With HSE, we obtain for CaZn<sub>2</sub>La (Fm-3m) (remark: doubtful) a mean Fermi velocity of 4.966 10⁵ m/s. With N12, we obtain for InPS<sub>3</sub>Se (P1) a formation energy of -0.31 eV per atom. Calculations on Rb<sub>3</sub>KI<sub>4</sub> (Cmmm) with MACE-MPA-0 (machine-learned potential) yield a volume of 50.3 Å³ per atom. With GGA-PBEsol, we obtain for BaMg<sub>2</sub>Sb<sub>2</sub> (P-3m1) a volume of 31.6 Å³ per atom. Measurements on it find a volume of 31.92 Å³/atom (diffraction).